Calculated properties

compound; symmetry; system; theory; remark; result; expt.
TiSiN2O; P21; -; r2SCAN; -; calculated lowest direct bandgap 2.864 eV; -
AlNbO4; P-4m2; -; LDA; doubtful; conduction-band effective mass 0.69 m₀; -
PbSi5Ge6; P3m1; -; PET-MAD-S 1.6 (machine-learned potential); -; "shear modulus (VRH average) 38.70 GPa; polycrystalline Young's modulus (Hill) 97.98 GPa; stiffness matrix element C11 124.6 GPa; stiffness matrix element C12 44.58 GPa; stiffness matrix element C13 35.88 GPa; stiffness matrix element C33 146.4 GPa"; -
ilmenite-type NaNbO3; -; -; PBE; -; calculated lowest direct bandgap 4.175 eV; NaNbO3 (Pbcm): smallest direct gap 4.45 eV (295 K, spectroscopic ellipsometry)
TaVN2; P-6; -; PBEsol; doubtful: it includes the strain energy of another functional's geometry; heat of formation -1.3 eV atom⁻¹; -
wurtzite GaAs; -; -; PBEsol; -; "shear modulus (VRH average) 42.31 GPa; polycrystalline Young's modulus (Hill) 105.5 GPa; stiffness matrix element C11 132.0 GPa; stiffness matrix element C12 45.45 GPa; stiffness matrix element C13 29.33 GPa"; "GaAs (F-43m): Young's modulus 119 GPa (single crystal); GaAs (zincblende, F-43m): shear modulus 48.8 GPa (isotropic polycrystal average)"
Ba2O3; I41md; -; PBE; -; conduction-band effective mass 1.34 m₀; -
4H-SiC; -; +1% (0001) biaxial strain, out-of-plane dimension fixed; GFN1-xTB (tight binding); -; "strain energy E_s 3.603 meV per atom; mean in-plane stress (negative in compression) 5.000 GPa"; -
ZrVN2; P4/mmm; -; r2SCAN; -; "N(E) within ~0.2 eV of E_F 0.427 states/eV per atom; average Fermi velocity 4.215 10⁵ m/s"; -
HfZrC2O8; I-4m2; at 1.5 GPa; PBE; -; conduction-band effective mass 1.71 m₀; -
Mn5O8; C2/m; -; RPBE; -; magnetic moment per atom 0.1 μB per atom; -
NbZr2O6; P-3m1; under biaxial strain of +1% in the (11-20) plane; PBE; -; V/N 11 Å3/atom; -